Simulation summary

Formula & Symmetry & Case & Theory & Remark & Computed E$_{g}$ [eV] & measured \\
\hline
Pd2Si & P4/nmm & - & optB86b-vdW & - & 0.00 & Pd2Si (P-62m): band gap 0 eV (a metal, no gap) \\
tetragonal V$_{2}$Sn & No. 139 & at a pressure of 9 GPa & r²SCAN-L & - & 0.00 & - \\
orthorhombic In$_{2}$GaAlP$_{4}$ & No. 38 & - & HISS+SOC & - & 2.29 & Al0.25Ga0.25In0.5P (alloy, F-43m): band gap 2.25 eV (disordered alloy, at direct-indirect crossover composition) \\
monoclinic AlIn$_{3}$P$_{2}$Sb$_{2}$ & No. 8 & - & evGW@r²SCAN & - & 1.02 & - \\
Ag2Sb & Fm-3m & on the lattice of Rh2Sb & HSEsol & - & 0.00 & - \\
rhombohedral InGa$_{4}$P$_{3}$As$_{2}$ & No. 160 & [11$\bar{2}$0] axis strained uniaxially by +1.5% & MGGAC & - & 1.73 & - \\
trigonal NbTaS$_{3}$Te & No. 156 & same cell size and shape as NbVS$_{3}$Te & r²SCAN+D3(BJ) & - & 0.00 & - \\
orthorhombic Cd$_{2}$Hg$_{3}$S$_{3}$Se$_{2}$ & No. 44 & under biaxial strain of +1.2% in the (001) plane & HSE12s & - & 0.83 & - \\
GaSb2O4Br & P4/mmm & - & DFT-HSE06 & - & 2.17 & - \\
rhombohedral LiCdSeCl & No. 160 & - & DFT-HSE06 & - & 2.55 & - \\
tetragonal LuScAs$_{2}$O$_{8}$ & No. 82 & - & DFT-PBEsol & - & 3.67 & - \\
monoclinic AuAsO$_{2}$ & No. 11 & - & mTASK & - & 2.22 & - \\
RbNa2CuO2 & Pnnm & - & r²SCAN0 & - & 4.22 & - \\
tetragonal BaMgAl & No. 139 & - & optB88-vdW & - & 0.00 & - \\
rhombohedral ordered Si$_{0.3}$Ge$_{0.7}$ & No. 160 & under biaxial strain of -2% in the (0001) plane & DFT-PBEsol & doubtful: the gap is so narrow that the bands may be crossed or inverted & 0.13 & - \\
InSbO4 & Cmcm & - & DFT-HSE06 & doubtful: two programs disagree under PBEsol & 2.63 & - \\
tetragonal NiPt$_{2}$ & No. 139 & - & HSEsol & - & 0.00 & - \\
Al2PAs & I-42d & - & evGW0@PBEsol & - & 2.26 & - \\
orthorhombic InGa$_{2}$Sb$_{2}$As & No. 44 & - & DFT-PBEsol & - & 0.00 & - \\
Ag$_{2}$Cl$_{6}$CsRh & R$\bar{3}$, No. 148 & - & vdW-DF3-opt2 & - & 1.54 & - \\
L10 MnPd & - & [110] axis strained uniaxially by -0.75% & DFT-HSE06 & - & 0.00 & - \\
tetragonal KN$_{3}$ & - & -3% strain along [100], no Poisson relaxation & DFT-r2SCAN & - & 4.66 & - \\
tetragonal Sr$_{2}$PdCuN & No. 123 & - & HSE12 & doubtful & 0.60 & - \\
orthorhombic Lu$_{2}$PtAl & No. 38 & - & DFT-PBEsol & - & 0.00 & - \\
hexagonal CaPtAs & No. 187 & - & DFT-HSE06 & - & 0.00 & CaPtAs (I41md): band gap 0 eV (a metal, no gap) \\
trigonal SnPAsO$_{6}$ & No. 149 & - & PBEsol+SOC & - & 2.37 & - \\
orthorhombic Sc$_{2}$Al$_{2}$AsS$_{3}$ & No. 44 & - & DFT (LDA) & - & 0.00 & - \\
orthorhombic CdVO$_{3}$ & No. 63 & - & evGW0@r²SCAN & - & 1.90 & - \\
SrMg2Sb2O8 & R-3 & - & DD-r²SCANH & - & 5.13 & - \\
orthorhombic Cr$_{2}$Fe & No. 63 & - & DFT-r2SCAN & doubtful & 0.00 & - \\
hexagonal BeCd$_{2}$STe$_{2}$ & No. 186 & same cell size and shape as BeZn$_{2}$STe$_{2}$ & TASK & - & 1.65 & - \\
cubic Ba$_{4}$Au$_{4}$BiSb$_{3}$ & No. 215 & - & DFT-HSE06 & - & 0.00 & - \\